Computed values

[PET-OMAD-S (machine-learned potential)] ScAlO3 (R32), +0.75% biaxial strain in the (10-10) plane: V/N = 10 Å³/atom; vs expt.: unstrained ScAlO3 (Pnma): volume = 9.30 Å³/atom (283 K, diffraction)
[PBEsol] SnZnPAs (P3m1) (remark: without LO-TO splitting): maximum zone-center phonon frequency (no LO-TO splitting) = 320 1/cm
[PBE] MnCdO3 (I4/mcm): magnetic moment per atom = 0.0 μ_B/atom
[PET-OMat-S (machine-learned potential)] Zr2LaKSe6 (P4/mmm), external pressure of 1.5 GPa: V/N = 28 Å³/atom
[PBEsol] Fe5Mn3 (Cmm2), +4.5% shear deformation between [100] and [001]: magnetic moment per atom = 1.6 μ_B/atom
[r²SCAN+D3(BJ)] Hg3Pd7Ba2O14 (C2/m): near-Fermi-level density of states (DOS, window half-width ≈ 0.4 eV) = 0.153 states/eV per atom
[SCAN] L12 InAg3, external pressure of 5 GPa (remark: doubtful): near-Fermi-level density of states (DOS, window half-width ≈ 0.2 eV) = 0.266 states/eV per atom
[SCAN] VSe (P6_3mc) (remark: doubtful: it includes the strain energy of another functional's geometry): ΔEf = -0.6 eV/atom
[LDA] NiCoHfSi2 (I-4m2): magnetic moment per atom = 0.0 μ_B/atom
[PBEsol] Nb2Zr3O10 (C2/m), -2.4% [100] uniaxial strain, lateral dimensions fixed: strain energy Es = 6.936 meV/atom, axial stress under uniaxial loading (tensile positive) = -8.983 GPa
[SevenNet-0 (machine-learned potential)] CSiO4 (F-43m): Hill shear modulus = 66.87 GPa, Young's modulus (Voigt–Reuss–Hill average) = 180.1 GPa, C11 = 247.5 GPa, C12 = 169.4 GPa, C44 = 95.92 GPa, ν_VRH = 0.346
[PET-OMat-S (machine-learned potential)] Co6MgGe6 (P6/mmm): V/N = 13 Å³/atom; vs expt.: volume = 13.27 Å³/atom (diffraction)
[SevenNet-l3i5 (machine-learned potential)] B2 GaNi (Pm-3m): C11 = 143.6 GPa, C12 = 146.0 GPa, C44 = 44.44 GPa
[SevenNet-l3i5 (machine-learned potential)] LaAs3O9 (C2221): Hill shear modulus = 19.52 GPa, Young's modulus (Voigt–Reuss–Hill average) = 51.82 GPa, ν_VRH = 0.327, vL (polycrystal) = 4.365 km s⁻¹, transverse acoustic velocity vT in polycrystalline form = 2.212 km s⁻¹, elastic-constant Debye temperature TD = 291.4 K
[PBE] Ti3Mn2Al2B3 (R-3m): maximum site-projected spin moment = 1.690 μB
[PBEsol] siderite (FeCO3) (R-3c), cell parameters taken from MnCO3: magnetic moment per atom = 0.0 μ_B/atom